Calculated properties

At the PBEsol level, Au₂InBS₄ [I4̄] shows a lowest q = 0 optical phonon frequency ν_opt (minus sign if imaginary) of -31.67 1/cm.
At the LDA level, Y₂CrN [C2/m] shows a magnetic moment per atom of 0.94 μ_B/atom.
At the vdW-DF-C09 level, TaVPd₂Al₂ [P4̄m2] shows a lowest q = 0 optical phonon frequency ν_opt (minus sign if imaginary) of 131.8 1/cm.
Measurements on unstrained NaNiO2 (monoclinic Jahn-Teller distorted layered structure, C2/m) find an ordered moment of 1 μB (powder, for Ni, neutron diffraction). According to HSE12s, NaNiO₂ [P2₁/c] (+1.5% shear, axes [100] and [010]) has a maximum local spin moment of 0.989 μB, an energy relative to the unstrained structure of 0.447 meV per atom and a shear stress σs of 1.010 GPa.
According to PBEsol, Na₂Mg₂AsBi [P4mm] (remark: doubtful) has a lowest q = 0 optical phonon frequency ν_opt (minus sign if imaginary) of 62.59 1/cm.
According to SG4, SrAl₂S₂Se₂ [Cccm] has an orientationally averaged effective hole mass (harmonic average) of 0.741 m₀.
At the SevenNet-0 (machine-learned potential) level, In2GaAl2N5 [R3m] (+1% uniaxial strain along [1-100]) shows a volume of 13.0 Å^3/atom.
At the PET-OMat-S+D3(BJ) (machine-learned potential) level, Cu₂TeI₅Br [P1] shows a formation energy of -0.40 eV/atom.